First-principles data

1. NaMgGe in P4/nmm: r2SCAN (remark: without LO-TO splitting) highest Γ-point phonon frequency 283 cm^-1
2. A15 Zr$_3$Sn: PBEsol (remark: without LO-TO splitting) highest Γ-point phonon frequency 231 cm^-1
3. 3C-silicon carbide in No. 216, 15 GPa: AM05 (remark: without LO-TO splitting) highest Γ-point phonon frequency 844 cm^-1; vs experiment: SiC (3C (zinc blende), F-43m) at ambient pressure: highest zone-centre phonon = 797.5 cm⁻¹ (292 K, FTIR reflectance)
4. cubic cadmium fluoride: LDA (remark: without LO-TO splitting) highest Γ-point phonon frequency 321 cm^-1; vs experiment: highest zone-centre phonon = 315 cm⁻¹ (300 K, Raman scattering)